Simulation summary

DFT-HSE06 gives LiAc2AgO4 (P-1) a calculated electronic band gap of 3.4 eV.
G0W0 with spin-orbit coupling gives MgAl6As4Se4 (F-43m) a calculated electronic band gap of 2.6 eV.
r²SCAN+rVV10 gives Ba3Al2As4 (Pnma) a calculated electronic band gap of 1.4 eV.
PBE0 gives Cs5Sr2Ta2O8F3 (R-3m) a calculated electronic band gap of 5.8 eV.
DFT-r2SCAN gives LiHf2ZrRu2Ir3Al2Si (Imm2) a calculated electronic band gap of 0.8 eV.
DFT-HSE06 gives KSr7As3Te3 (R3) a calculated electronic band gap of 2.4 eV.
DFT-HSE06 gives La3MnGaSe7 (P63) a calculated electronic band gap of 2.6 eV.
DFT-HSE06 gives BiHf17Sn6O48 (P2) a calculated electronic band gap of 1.9 eV.
DFT-HSE06 predicts that cubic Sr2Si (Fm-3m) has a calculated electronic band gap of 0.8 eV.
DFT-r2SCAN predicts that La2N3H3 (C2/m) has a calculated electronic band gap of 2.5 eV.
DFT-HSE06 gives vanadium dioxyfluoride (P212121) a calculated electronic band gap of 3.0 eV.
G0W0 with spin-orbit coupling gives Sr3WN4 (P-421c) a calculated electronic band gap of 3.5 eV.
BEEF-vdW gives potassium bismuthate (Pn-3) a calculated electronic band gap of 0.5 eV. When KBiO3 (phase not stated) is measured, the band gap is 2.04 eV.
HSE06+D3 gives Bi6Cu2ThO8I2Cl6 (I4/mmm) a calculated electronic band gap of 1.1 eV.
DFT-r2SCAN gives Ni5Pt6 (R-3m) a calculated electronic band gap of 0.0 eV.
GW (G0W0 from r²SCAN) predicts that tungsten sulfoselenide (Pnma) (start: r²SCAN) has a calculated electronic band gap of 1.8 eV. In experiments on WSeS (P3m1), the optical gap is 1.84 eV (film, 1 layer, photoluminescence band centre).
DFT-r2SCAN predicts that LaOs3IrAs12 (R-3) has a calculated electronic band gap of 0.4 eV.
DFT-HSE06 gives Sr15AcBiCr15O64 (P1) a calculated electronic band gap of 3.5 eV.
DFT-HSE06 gives Li3Zn4GaAl2Si10S10 (Cm) a calculated electronic band gap of 1.2 eV.
DFT-HSE06 gives sodium bismuthate (P-1) a calculated electronic band gap of 2.6 eV. When NaBiO3 (R-3) is measured, the band gap is 2.53 eV.
DFT-HSE06 predicts that Li2LaScO4 (I-42m) has a calculated electronic band gap of 6.1 eV.
DFT-HSE06 predicts that monoclinic lanthanum oxyorthosilicate has a calculated electronic band gap of 6.2 eV. Measurements on La2SiO5 (P21/c) find an optical gap of 4.94 eV (undoped, indirect Tauc plot, diffuse reflectance).
DFT-HSE06 gives K2SiAs2 (Ibam) a calculated electronic band gap of 1.7 eV.
DD-r²SCANH with spin-orbit coupling predicts that BaBiCl5 (C2/c) has a calculated electronic band gap of 3.9 eV.
DFT-HSE06 gives Ge3SbN3S3 (P63) a calculated electronic band gap of 3.3 eV.
r²SCAN+rVV10 gives Ra5PS3 (Cm) a calculated electronic band gap of 0.0 eV.
DFT-r2SCAN gives WNi6Sn (Pmmn) a calculated electronic band gap of 0.0 eV.
DFT-HSE06 gives Lu2O2S (P-3m1) a calculated electronic band gap of 4.2 eV. As measured, Lu2O2S (P-3m1) has an optical gap of 4.48 eV (at an unstated temperature, by diffuse reflectance, on a powder).
DFT-HSE06 predicts that Hf8O15F2 (P-1) has a calculated electronic band gap of 5.8 eV.
DFT-HSE06 predicts that Tl2MoO4 (Fd-3m) has a calculated electronic band gap of 2.6 eV.
DFT-HSE06 gives Ba3SrTe2Se2 (Pm) a calculated electronic band gap of 2.4 eV.
DFT-HSE06 predicts that Pt15RuAsS15 (P1) has a calculated electronic band gap of 1.0 eV.